| Crystal | Symmetry | Case | measured | Method | Result |
|---|---|---|---|---|---|
| Sb2SSeTe | #160 | - | - | PBE+D3(BJ) | lattice constant a 4.056 Å; lattice constant c 28.22 Å; density 5.972 g/cm³; mean distance to the nearest neighbour 2.856 Å; mean spacing of the layers 9.407 Å |
| WGeSi | #8 | silicon-site bismuth (Bi_Si) (next to 5 Ge and 5 W), 1 in 12 | - | r²SCAN | lattice constant a 8.716 Å; lattice constant b 3.294 Å; lattice constant c 12.78 Å; mean distance from the doped site to its 10 nearest neighbours 2.802 Å; change in volume per atom 2.799 % |
| Ta4WC5 | R-3m | B substituting for C (site 2 of 3), 1 in 20 | - | PBE | lattice constant a 3.157 Å; lattice constant c 38.64 Å; mean distance from the doped site to its 6 nearest neighbours 2.250 Å; change in volume per atom 0.391 % |
| zinc-blende Si0.5Sn0.5 | - | - | - | PBE | lattice constant a 6.071 Å; density 4.358 g/cm³; mean distance to the nearest neighbour 2.629 Å; mean distance from Sn to its 4 nearest neighbours 2.629 Å |
| ordered W0.5Mo0.5B2 | #160 | boron-site sulfur (S_B) (site 2 of 4), 1 in 16 | - | LDA | lattice constant a 3.006 Å; lattice constant c 20.95 Å; mean distance from the doped site to its 3 nearest neighbours 2.040 Å; change in volume per atom 2.605 % |
| Ru3Ta2Ti | #123 | - | - | PBEsol | lattice constant a 3.052 Å; lattice constant c 9.674 Å; density 13.14 g/cm³; mean distance to the nearest neighbour 2.679 Å; shortest distance between two atoms 2.639 Å |
| Mg2HgSeTe2 | I-4m2 | under +2.4% of biaxial strain in the (001) plane (on the ordered crystal's own axes) | - | PBEsol | lattice constant a 4.613 Å; lattice constant c 17.69 Å |
| ordered W0.5Mo0.5O3 | - | tungsten-site tantalum (Ta_W) in a sheet, 1 in 4 | - | PBEsol | lattice constant a 3.737 Å; lattice constant b 3.769 Å; height between the outermost atoms 6.413 Å; mean distance from the doped site to its 5 nearest neighbours 1.932 Å; change in area per atom 0.784 % |
| TaN | #164 | nitrogen-site fluorine (F_N), under -1.5% of biaxial strain in the (0001) plane, 1 in 18 | - | PBEsol | lattice constant a 2.849 Å; lattice constant c 5.954 Å; mean distance from the doped site to its 6 nearest neighbours 2.312 Å; change in volume per atom 0.944 % |
| FeSi-type RhSi | - | - | a = 4.676 Å (powder) | PBE | lattice constant a 4.719 Å |
| ordered Ta0.5Nb0.5C | #187 | - | - | PBEsol | lattice constant a 3.024 Å; lattice constant c 5.715 Å; density 10.93 g/cm³; mean distance to the nearest neighbour 2.255 Å; shortest distance between two atoms 2.254 Å |
| SrSbSe2F | #129 | - | a = 4.193, c = 14.214 Å (powder diffraction) | r2SCAN+D3(BJ) | lattice constant a 4.077 Å; lattice constant c 14.30 Å; density 5.397 g/cm³; mean distance to the nearest neighbour 2.587 Å; mean spacing of the layers 14.30 Å |